{"compound": "In2GaAlSb4", "space_group": "P-4m2", "method": "PET-OMat-S+D3(BJ) (machine-learned potential)", "shear modulus (Hill average) [GPa]": 21.25, "Young's modulus (Hill average) [GPa]": 55.09, "elastic constant C11 [GPa]": 78.42, "elastic constant C12 [GPa]": 20.93, "elastic constant C13 [GPa]": 36.10, "elastic constant C33 [GPa]": 62.08}
{"compound": "Na6Se5O", "space_group": "P3, No. 143", "method": "MACE-MPA-0 (machine-learned potential)", "remark": "doubtful", "shear modulus (Hill average) [GPa]": 9.39, "Young's modulus (Hill average) [GPa]": 24.34, "Poisson's ratio (Hill average)": 0.297, "longitudinal speed of sound in a polycrystal [km/s]": 3.311, "transverse speed of sound in a polycrystal [km/s]": 1.780, "elastic Debye temperature [K]": 200.7}
{"compound": "TiZr2HfSi4", "space_group": "Pm, No. 6", "method": "PET-OMat-S (machine-learned potential)", "shear modulus (Hill average) [GPa]": 88.10, "Young's modulus (Hill average) [GPa]": 219.2}
{"compound": "wurtzite beryllium selenide", "space_group": "P63mc, No. 186", "method": "PBE+D3", "remark": "doubtful", "shear modulus (Hill average) [GPa]": 51.29, "Young's modulus (Hill average) [GPa]": 136.4, "elastic constant C11 [GPa]": 203.9, "elastic constant C12 [GPa]": 103.5, "elastic constant C13 [GPa]": 83.94, "elastic constant C33 [GPa]": 248.6}
{"compound": "KC", "space_group": "Immm, No. 71", "method": "PET-OMAD-S (machine-learned potential)", "shear modulus (Hill average) [GPa]": 6.65, "Young's modulus (Hill average) [GPa]": 17.88, "energy relative to the I41/acd structure [meV/atom]": 2.680, "Poisson's ratio (Hill average)": 0.344, "longitudinal speed of sound in a polycrystal [km/s]": 4.101, "transverse speed of sound in a polycrystal [km/s]": 1.997}
{"compound": "ScLaB2Se6", "space_group": "R-3, No. 148", "method": "MACE-MPA-0 (machine-learned potential)", "shear modulus (Hill average) [GPa]": 15.91, "Young's modulus (Hill average) [GPa]": 43.21, "elastic constant C11 [GPa]": 83.38, "elastic constant C12 [GPa]": 45.66, "elastic constant C13 [GPa]": 34.84, "elastic constant C33 [GPa]": 65.05}
{"compound": "rock-salt silver(I) bromide", "method": "GFN1-xTB (tight binding)", "shear modulus (Hill average) [GPa]": 10.83, "Young's modulus (Hill average) [GPa]": 30.49, "elastic constant C11 [GPa]": 85.38, "elastic constant C12 [GPa]": 39.50, "elastic constant C44 [GPa]": 6.21, "lab value": "shear modulus = 8.8 GPa, Young's modulus = 25.3 GPa, C11 = 56.3 GPa (bromyrite, single crystal, 299 K), C12 = 33 GPa (rock-salt, single crystal, 300 K), C44 = 7.24 GPa (NaCl type, single crystal, 300 K)"}
{"compound": "ZnGeHf2P4", "space_group": "I-4, No. 82", "method": "PET-MAD-S 1.6 (machine-learned potential)", "shear modulus (Hill average) [GPa]": 12.10, "Young's modulus (Hill average) [GPa]": 34.14, "elastic constant C11 [GPa]": 80.76, "elastic constant C12 [GPa]": 58.45, "elastic constant C13 [GPa]": 55.93, "elastic constant C33 [GPa]": 74.59}
{"compound": "CrTiBa2O6", "space_group": "P4/mmm, No. 123", "method": "SevenNet-l3i5 (machine-learned potential)", "shear modulus (Hill average) [GPa]": 81.07, "Young's modulus (Hill average) [GPa]": 206.4, "elastic constant C11 [GPa]": 241.2, "elastic constant C12 [GPa]": 110.8, "elastic constant C13 [GPa]": 110.1, "elastic constant C33 [GPa]": 222.4}
{"compound": "cubic tantalum monocarbide", "method": "SevenNet-l3i5 (machine-learned potential)", "shear modulus (Hill average) [GPa]": 156.7, "Young's modulus (Hill average) [GPa]": 405.2, "elastic constant C11 [GPa]": 661.1, "elastic constant C12 [GPa]": 158.3, "elastic constant C44 [GPa]": 113.1, "Poisson's ratio (Hill average)": 0.293, "lab value": "shear modulus = 220 GPa (B1, 300 K), Young's modulus = 537 GPa (face-centered cubic), C11 = 550 GPa (B1, single crystal, neutron data), C12 = 150 GPa (B1, single crystal, neutron data), C44 = 190 GPa (B1, single crystal, neutron data), Poisson's ratio = 0.24 (experiment of Brown et al. 1966)"}
{"compound": "GeZr2O6", "space_group": "C2, No. 5", "method": "MACE-MPA-0 (machine-learned potential)", "shear modulus (Hill average) [GPa]": 8.61, "Young's modulus (Hill average) [GPa]": 22.20, "Poisson's ratio (Hill average)": 0.290, "longitudinal speed of sound in a polycrystal [km/s]": 3.103, "transverse speed of sound in a polycrystal [km/s]": 1.689, "elastic Debye temperature [K]": 201.8}
{"compound": "TiCaO2S", "space_group": "P3m1, No. 156", "method": "MACE-MPA-0 (machine-learned potential)", "shear modulus (Hill average) [GPa]": 38.66, "Young's modulus (Hill average) [GPa]": 103.7, "elastic constant C11 [GPa]": 137.4, "elastic constant C12 [GPa]": 100.5, "elastic constant C13 [GPa]": 77.58, "elastic constant C33 [GPa]": 196.5}
{"compound": "NbYSi4", "space_group": "I4/mmm, No. 139", "method": "MACE-MPA-0 (machine-learned potential)", "shear modulus (Hill average) [GPa]": 60.13, "Young's modulus (Hill average) [GPa]": 147.5, "elastic constant C11 [GPa]": 157.0, "elastic constant C12 [GPa]": 37.30, "elastic constant C13 [GPa]": 68.39, "elastic constant C33 [GPa]": 150.3}
{"compound": "cubic boron nitride", "method": "PET-OMat-S+D3(BJ) (machine-learned potential)", "shear modulus (Hill average) [GPa]": 364.7, "Young's modulus (Hill average) [GPa]": 828.0, "elastic constant C11 [GPa]": 760.7, "elastic constant C12 [GPa]": 187.1, "elastic constant C44 [GPa]": 428.3, "Poisson's ratio (Hill average)": 0.135, "lab value": "shear modulus = 405 GPa (cubic, polycrystal, 298 K), Young's modulus = 909.05 GPa (cubic, 298 K, isotropic aggregate average from single-crystal elastic constants), C11 = 820 GPa, C12 = 190 GPa (cubic, 298 K), C44 = 480 GPa (cubic), Poisson's ratio = 0.15 (cubic)"}
{"compound": "BaMgGe", "space_group": "F-43m", "method": "LDA", "shear modulus (Hill average) [GPa]": 10.96, "Young's modulus (Hill average) [GPa]": 29.93, "elastic constant C11 [GPa]": 77.05, "elastic constant C12 [GPa]": 17.02, "elastic constant C44 [GPa]": 4.70, "Poisson's ratio (Hill average)": 0.365}
{"compound": "Al2PAs", "space_group": "P-4m2, No. 115", "method": "MACE-MPA-0 (machine-learned potential)", "shear modulus (Hill average) [GPa]": 40.89, "Young's modulus (Hill average) [GPa]": 106.8, "elastic constant C11 [GPa]": 155.8, "elastic constant C12 [GPa]": 44.46, "elastic constant C13 [GPa]": 74.27, "elastic constant C33 [GPa]": 127.9}
{"compound": "FeCu", "space_group": "R-3m, No. 166", "method": "EAM (force field)", "shear modulus (Hill average) [GPa]": 34.55, "Young's modulus (Hill average) [GPa]": 95.44, "elastic constant C11 [GPa]": 216.2, "elastic constant C12 [GPa]": 101.4, "elastic constant C13 [GPa]": 81.32, "elastic constant C33 [GPa]": 242.7}
{"compound": "Sr2TiPbO6", "space_group": "P4/mmm", "method": "PBE", "shear modulus (Hill average) [GPa]": 75.46, "Young's modulus (Hill average) [GPa]": 190.3, "elastic constant C11 [GPa]": 253.8, "elastic constant C12 [GPa]": 76.06, "elastic constant C13 [GPa]": 71.75}
{"compound": "wurtzite CdS", "space_group": "P63mc", "method": "PBEsol", "shear modulus (Hill average) [GPa]": 17.32, "Young's modulus (Hill average) [GPa]": 47.51, "elastic constant C11 [GPa]": 86.06, "elastic constant C12 [GPa]": 52.73, "elastic constant C13 [GPa]": 45.41, "lab value": "shear modulus = 15 GPa (hexagonal, 293 K, polycrystal average from single-crystal data), Young's modulus = 42 GPa (hexagonal, polycrystal, 293 K), C11 = 90.7 GPa, C12 = 53.21 GPa (hexagonal, single crystal, 298 K), C13 = 51 GPa"}
{"compound": "trigonal tellurium", "method": "PBE+D3(BJ)", "shear modulus (Hill average) [GPa]": 25.84, "Young's modulus (Hill average) [GPa]": 63.44, "elastic constant C11 [GPa]": 59.62, "elastic constant C12 [GPa]": 12.67, "elastic constant C13 [GPa]": 34.88, "elastic constant C33 [GPa]": 89.61, "lab value": "shear modulus = 16.7 GPa (A8), Young's modulus = 42 GPa (hexagonal), C11 = 33 GPa (single crystal), C12 = 8 GPa, C13 = 24.9 GPa (single crystal), C33 = 70.8 GPa (trigonal, single crystal, 298 K)"}
{"compound": "TaTiCN", "space_group": "P4/mmm, No. 123", "method": "PET-MAD-S 1.6 (machine-learned potential)", "shear modulus (Hill average) [GPa]": 172.0, "Young's modulus (Hill average) [GPa]": 423.3, "elastic constant C11 [GPa]": 464.0, "elastic constant C12 [GPa]": 205.7, "elastic constant C13 [GPa]": 101.9, "elastic constant C33 [GPa]": 610.3}
{"compound": "Al2LaYO6", "space_group": "P-3m1, No. 164", "method": "MACE-MPA-0 (machine-learned potential)", "shear modulus (Hill average) [GPa]": 35.48, "Young's modulus (Hill average) [GPa]": 98.58, "elastic constant C11 [GPa]": 149.7, "elastic constant C12 [GPa]": 137.6, "elastic constant C13 [GPa]": 133.7, "elastic constant C33 [GPa]": 268.8}
{"compound": "HfAu2S3", "space_group": "Cc, No. 9", "method": "PET-OMat-S (machine-learned potential)", "shear modulus (Hill average) [GPa]": 4.52, "Young's modulus (Hill average) [GPa]": 10.77, "Poisson's ratio (Hill average)": 0.191, "longitudinal speed of sound in a polycrystal [km/s]": 1.369, "transverse speed of sound in a polycrystal [km/s]": 0.846, "elastic Debye temperature [K]": 90.13}
{"compound": "Cd4SSe2Te", "space_group": "Pm, No. 6", "method": "PBEsol", "shear modulus (Hill average) [GPa]": 14.58, "Young's modulus (Hill average) [GPa]": 39.89, "Poisson's ratio (Hill average)": 0.368, "longitudinal speed of sound in a polycrystal [km/s]": 3.548, "transverse speed of sound in a polycrystal [km/s]": 1.622}
{"compound": "Pb3HfTi2O9", "space_group": "P4mm", "method": "SevenNet-l3i5 (machine-learned potential)", "shear modulus (Hill average) [GPa]": 25.60, "Young's modulus (Hill average) [GPa]": 66.77, "elastic constant C11 [GPa]": 193.8, "elastic constant C12 [GPa]": 85.74, "elastic constant C13 [GPa]": 60.49, "elastic constant C33 [GPa]": 34.01}
{"compound": "diamond-cubic germanium", "method": "r2SCAN", "shear modulus (Hill average) [GPa]": 54.09, "Young's modulus (Hill average) [GPa]": 129.4, "elastic constant C11 [GPa]": 125.3, "elastic constant C12 [GPa]": 43.83, "elastic constant C44 [GPa]": 65.39, "lab value": "shear modulus = 56.4 GPa (isotropic-solid value), Young's modulus = 132 GPa, C11 = 129.2 GPa (diamond, single crystal), C12 = 48.26 GPa, C44 = 67.1 GPa (at room temperature, by ultrasonic waves, on a single crystal)"}
{"compound": "BaAlGaO3Cl2", "space_group": "P-62c", "method": "SevenNet-0 (machine-learned potential)", "shear modulus (Hill average) [GPa]": 24.75, "Young's modulus (Hill average) [GPa]": 62.22, "elastic constant C11 [GPa]": 120.0, "elastic constant C12 [GPa]": 46.02, "elastic constant C13 [GPa]": 9.79, "elastic constant C33 [GPa]": 55.44}
{"compound": "AlInCu2O4", "space_group": "P-3m1, No. 164", "method": "MACE-MPA-0 (machine-learned potential)", "shear modulus (Hill average) [GPa]": 42.74, "Young's modulus (Hill average) [GPa]": 115.6, "elastic constant C11 [GPa]": 172.8, "elastic constant C12 [GPa]": 81.48, "elastic constant C13 [GPa]": 87.92, "elastic constant C33 [GPa]": 378.4}
{"compound": "cubic BTO", "method": "PBEsol", "shear modulus (Hill average) [GPa]": 116.5, "Young's modulus (Hill average) [GPa]": 287.1, "elastic constant C11 [GPa]": 314.6, "elastic constant C12 [GPa]": 110.4, "elastic constant C44 [GPa]": 127.3, "lab value": "Young's modulus = 120 GPa (cubic, ceramic, above Tc), C11 = 214 GPa (cubic), C12 = 140 GPa (cubic), C44 = 119 GPa (cubic); BaTiO3 (tetragonal, P4mm): shear modulus = 67 GPa (293 K, polycrystal average from single-crystal data)"}
{"compound": "TaW2NbSi5", "space_group": "Cm, No. 8", "method": "PET-OMat-S (machine-learned potential)", "shear modulus (Hill average) [GPa]": 112.7, "Young's modulus (Hill average) [GPa]": 282.4, "Poisson's ratio (Hill average)": 0.253, "longitudinal speed of sound in a polycrystal [km/s]": 5.957, "transverse speed of sound in a polycrystal [km/s]": 3.428, "elastic Debye temperature [K]": 459.2}
{"compound": "SnAg2Au", "space_group": "P-6m2, No. 187", "method": "PBEsol", "shear modulus (Hill average) [GPa]": 13.68, "Young's modulus (Hill average) [GPa]": 39.23, "elastic constant C11 [GPa]": 122.2, "elastic constant C12 [GPa]": 89.72, "elastic constant C13 [GPa]": 79.43, "elastic constant C33 [GPa]": 144.7}
{"compound": "PdNi3Si4", "space_group": "Pm", "method": "GFN1-xTB (tight binding)", "remark": "doubtful: it relaxed to a cell whose proportions differ from the given one's by over 8%", "shear modulus (Hill average) [GPa]": 28.24, "Young's modulus (Hill average) [GPa]": 77.50}